Simulation summary

## WO3 (space group Pm-3m), +3% biaxial strain in the (001) plane, other dimensions held
PET-OMat-S (machine-learned potential) results
E_strain: 46.02 meV/atom
average in-plane normal stress (+ tensile, − compressive): 15.67 GPa

## TiNb4CN4 (space group R3m), at 7.5 GPa
r2SCAN+D3(BJ)-ATM results
V/N: 10.3 Å³/atom

## Pd6GeSi2 (space group P-62m), +1% uniaxial strain along [11-20]
r²SCAN results
a: 6.545 Å
length of lattice vector c: 3.500 Å
density ρ: 9.748 g/cm³
average nearest-neighbor distance: 2.479 Å
smallest first-neighbour distance of germanium: 2.506 Å
distance from Ge to its farthest first-shell neighbor: 2.619 Å

## AgCoSi2 (space group Pmn2_1), at 3 GPa
vdW-DF-C09 results
electronic density of states near the Fermi level (within about 0.2 eV): 0.409 states/eV per atom

## PdCo3 (space group C2/m)
MACE-MPA-0 (machine-learned potential) results
remark: without LO-TO splitting
highest Γ-point phonon frequency: 236 cm-1

## beta-quartz SiO2
HSE06 results
computed lowest direct bandgap: 7.672 eV
measured: SiO2 (P42/mnm): optical gap 8.75 eV (single crystal, 290 K, optical absorption threshold)

## Cs (space group Im-3m)
MS2 results
V/N: 120.1 Å³/atom
measured: volume 110.45 Å³/atom (5 K, diffraction)

## ZrWS4, nanosheet, +1% uniaxial strain in its plane, at right angles to a shortest lattice vector
PET-OMAD-S (machine-learned potential) results
E_strain: 0.798 meV/atom
uniaxial stress (tension positive): 0.791 N/m

## Cu5Na3O4 (space group Cm)
PBE+D3(BJ) results
mh* (harmonic average over directions): 0.958 m_0

## cubic perovskite ZrBaO3, started as R3m
PBEsol results
V/N: 14.6 Å³/atom
measured: volume 14.73 Å³/atom (diffraction)

## zinc-blende CdS (space group F-43m), +1.5% biaxial strain in the (110) plane
PBE results
mh* (harmonic average over directions): 0.301 m_0
measured: unstrained CdS (P63mc): hole mass 0.8 m_e (density-of-states)

## AlGaBiInSb4 (space group Aem2), -3% biaxial strain in the (100) plane, other dimensions held
r²SCAN results
electronic density of states near the Fermi level (within about 0.4 eV): 0.201 states/eV per atom
E_strain: 20.58 meV/atom
average in-plane normal stress (+ tensile, − compressive): -3.377 GPa

## HfGeO4 (space group Pmmn)
PBE results
remark: doubtful
V/N: 12.3 Å³/atom
measured: HfGeO4 (I41/a): volume 10.34 Å³/atom (diffraction)

## CoNiSi4 (space group R-3m)
GFN1-xTB (tight binding) results
V/N: 14.2 Å³/atom

## Ni2TmB2C (space group I4/mmm)
PBE results
net magnetic moment μ: 0.24 μB/atom

## TaCuAl (space group Amm2), at 4 GPa
r²SCAN results
a: 7.974 Å
b: 4.996 Å
length of lattice vector c: 8.467 Å
density ρ: 10.69 g/cm³
average nearest-neighbor distance: 2.537 Å
smallest first-neighbour distance of tantalum: 2.828 Å

## Al2AsSb (space group P3m1)
r²SCAN results
bulk modulus B: 63 GPa

## Ca2TeSe (space group P4mm), P4mm order with 33% unlike pairs
MACE-MPA-0 (machine-learned potential) results
E_f: -1.83 eV per atom

## MgZn2Te3 (space group Cm), +2% uniaxial strain along [100]
PBEsol results
E_strain: 1.826 meV/atom
tension-positive uniaxial stress: 0.991 GPa

## zinc-blende MgTe
HSE06@PBE results
computed VBM–CBM gap: 3.24 eV
measured: band gap 3.6 eV

## Ti3HfSi4 (space group Pmmm), +2% uniaxial strain along [010]
PBEsol results
distance from Si to its farthest first-shell neighbor: 2.921 Å
mean ε_trans: -0.596 %

## Li2GeWS6 (space group R3)
MS2 results
computed lowest direct bandgap: 0.257 eV

## Sn2AuCu2Ni (space group I4mm)
PBEsol results
V/N: 16.1 Å³/atom

## TiZrMn2O6 (space group R3), +1.5% biaxial strain in the (0001) plane, other dimensions held
LAK results
maximum local spin moment: 4.455 μ_B

## Pb2SSe (space group P4/nmm)
rVV10 results
V/N: 28.9 Å³/atom

## Ti2SrCaO6 (space group Amm2), -3% biaxial strain in the (001) plane, other dimensions held
PBE results
computed lowest direct bandgap: 2.472 eV

## Sn2SrPbO6 (space group P-6m2), at 3 GPa
HSE06@PBE results
computed lowest direct bandgap: 4.206 eV

## NbTaLi2O6 (space group P4/mmm)
PBE results
remark: doubtful
CBM effective mass: 0.42 m_0

## VLiI2F (space group C2/m), on the lattice of VCuI2F
PBEsol results
maximum local spin moment: 1.962 μ_B

## antifluorite PtK2Cl6
PBE0@PBE results
computed VBM–CBM gap: 3.88 eV

## NbYO4 (space group P-4m2), at 6 GPa
HSE03 results
computed lowest direct bandgap: 3.196 eV
measured: NbYO4 (monoclinic fergusonite, C2/c) at ambient pressure: band gap 4.56 eV (powder, 300 K, diffuse reflectance)

## InScYN3 (space group P-3m1)
PET-OMAD-S (machine-learned potential) results
V/N: 12.7 Å³/atom